DFT results

Tl2MgF6 [Imma] | DFT (r2SCAN) | calculated least direct gap: 3.79 eV
Be2AuCrO4 [R-3m] | r2SCAN+U | net magnetic moment: 0.00 μB per atom
Hg3 Se4 Tl2 [C2/c] | hybrid DFT (HSE06) | calculated band gap: 1.91 eV [experimental value: optical gap 1.57 eV (at an unstated temperature)]
Rb2 Ru3 Te6 Ti3 [P$\bar{6}$] | hybrid DFT (HSE06) | calculated least direct gap: 0.64 eV